First-principles data

3R-copper(I) gallium oxide, -0.5% biaxial strain in the (10-10) plane by DFT (PBEsol) => volume 10.8 Å³/atom; vs experiment: unstrained CuGaO2 (R-3m): volume = 11.32 Å³/atom (diffraction)
rhombohedral YB in R-3m, rhombohedral by DFT (r2SCAN) => product of resistivity and electron mean free path in the ab plane 9.203 10⁻¹⁶ Ω m², out-of-plane (c-axis) ρλ product 18.95 10⁻¹⁶ Ω m²